How well do first-principles methods describe Mn3Sn (P63/mmc)?

Volume. Calculations give 14.26 Å³/atom with SevenNet-l3i5 (machine-learned potential), 16.26 Å³/atom with r2SCAN+D3, 13.28 Å³/atom with GGA-PBEsol, 13.69 Å³/atom with vdW-DF-cx, 13.86 Å³/atom with GGA-PBE, 16.61 Å³/atom with r²SCAN, 18.47 Å³/atom with HSE, 12.78 Å³/atom with DFT-LDA, 18.42 Å³/atom with PBE0, 15.21 Å³/atom with revPBE, 17.97 Å³/atom with LAK, 17.75 Å³/atom with r2SCANh, 18.71 Å³/atom with B3LYP and 13.85 Å³/atom with vdW-DF3-opt2. Measurements give 15.77 Å³/atom (diffraction).

C33. Calculations give 217 GPa with GGA-PBE, 319 GPa with GGA-PBEsol, 134 GPa with BLYP, 126 GPa with RPBE, 281 GPa with rVV10, 125 GPa with BEEF-vdW, 249 GPa with vdW-DF3-opt2, 241 GPa with optB86b-vdW, 256 GPa with revPBE+D3, 109 GPa with HSE, 256 GPa with vdW-DF-cx, 152 GPa with r²SCAN, 218 GPa with optB88-vdW and 364 GPa with DFT-LDA. Experiment gives 165.3 GPa (hexagonal kagome, antiferromagnetic, single crystal, 300 K, resonant ultrasound spectroscopy).

Lattice constant c. Calculations give 4.613 Å with r²SCAN, 4.773 Å with PBE0, 4.493 Å with vdW-DF2, 4.267 Å with GGA-PBEsol, 4.184 Å with DFT-LDA, 4.332 Å with PBE+D3, 4.778 Å with HSE, 4.338 Å with revPBE+D3, 4.337 Å with optB86b-vdW, 4.354 Å with rVV10, 4.53 Å with RPBE, 4.312 Å with vdW-DF-cx, 4.314 Å with GGA-PBE and 4.367 Å with optB88-vdW. Experiment gives 4.531 Å (Powder XRD of crushed crystals), 4.53 Å (diffraction), 4.52 Å (Ni3Sn (D0_19) type, single-phase alloy near 21.4 at.% Sn, X-ray diffraction) and 4.537 Å (Ni3Sn (D0_19) type, Sn-saturated at 475-635 C, X-ray diffraction).